## AlGaCaSe2S2 (P21)
r2SCAN meta-GGA results
static dielectric constant: 9.4

## Ge2SiN4 (R3m)
DFT (PBEsol) results
remark: without LO-TO splitting
highest zone-center phonon frequency: 879 cm-1

## Al4Ga2P3As3 (P3m1)
PET-OMAD-S (machine-learned potential) results
formation energy: -0.43 eV/atom

## SnI4 (P-43m)
DD-r2SCANH results
calculated band gap: 3.46 eV
experiment: SnI4 (Pa-3): optical gap = 2.6 eV (film, UV-vis absorption)

## HfVS4 (P-6m2), in the unit cell of WHfS4
PBEsol+DMFT results
largest lasting moment of a d shell in the paramagnet: 0.596 μB
largest instantaneous moment of a d shell: 1.832 μB
mass enhancement of the quasiparticles: 1.626

## NiAs-type MgSe (P63/mmc), biaxially strained by +0.75% in the (0001) plane
r2SCAN meta-GGA results
remark: without LO-TO splitting
highest zone-center phonon frequency: 373 cm-1

## HgSiF6 (R-3)
DFT (PBEsol) results
bulk modulus: 25 GPa

## Cd3LiRbO4 (Cm)
HSE06 hybrid DFT results
formation energy: -1.21 eV/atom

## SnTi2 (I4/mmm)
r2SCAN meta-GGA results
volume: 18.2 Å³/atom
experiment: SnTi2 (P63/mmc): volume = 17.81 Å³/atom (diffraction)

## TaRh5 (P-62m)
DFT (PBEsol) results
bulk modulus: 289 GPa

## TaV2C (Cmcm)
r2SCAN meta-GGA results
volume: 11.8 Å³/atom

## MnLiCl6 (C2/m), in the unit cell of LiTcCl6
rVV10 results
remark: without LO-TO splitting
highest zone-center phonon frequency: 342 cm-1

## VHf2S3Te3 (P3m1)
DFT-LDA results
density of states within about 0.2 eV of the Fermi level: 0.491 states/eV per atom
spin polarisation near the Fermi level: 52.29 %
largest spin moment on one atom: 1.290 μB

## Re3S3Se2Te (Cm)
rVV10 results
volume: 20.7 Å³/atom

## InTa3 (P4/mmm)
DFT (PBEsol) results
resistivity times mean free path, ρλ (mean over directions): 16.83 10⁻¹⁶ Ω m²
resistivity times mean free path, ρλ (in the basal plane): 14.60 10⁻¹⁶ Ω m²
resistivity times mean free path, ρλ (along c): 24.21 10⁻¹⁶ Ω m²
Poisson's ratio (Hill average): 0.295
longitudinal speed of sound in a polycrystal: 4.311 km/s
transverse speed of sound in a polycrystal: 2.322 km/s

## CaMgScWO6 (Cm)
BEEF-vdW results
formation energy: -2.76 eV/atom

## Cd2AsI (I-42d), 2 GPa
HSE06 hybrid DFT results
volume: 32.5 Å³/atom

## pyrochlore Ti2Lu2O7, biaxially strained by +0.5% in the (001) plane
DFT (PBEsol) results
calculated band gap: 2.57 eV

## PdRh2Co (I-4m2)
rMS-RPBEl results
calculated band gap: 0.00 eV

## Na3OI (Pm-3m)
LC-ωPBE results
calculated band gap: 8.71 eV

## MoW3 (P4/nmm)
r2SCAN meta-GGA results
phonon-limited resistivity at 300 K: 5.8 μΩ cm

## In4PSb3 (R3m), -4.5% biaxial strain in the (0001) plane, other dimensions held
DFT (PBEsol) results
density of states within about 0.2 eV of the Fermi level: 0.044 states/eV per atom
energy relative to the unstrained cell: 50.33 meV/atom
mean in-plane stress, positive in tension: -6.137 GPa

## AlCuF5 (Immm)
DFT-LDA results
density of states within about 0.2 eV of the Fermi level: 0.784 states/eV per atom
largest spin moment on one atom: 0.070 μB

## Cr3Ge (Pm-3n), biaxially strained by -2% in the (001) plane
r2SCAN meta-GGA results
remark: without LO-TO splitting
highest zone-center phonon frequency: 359 cm-1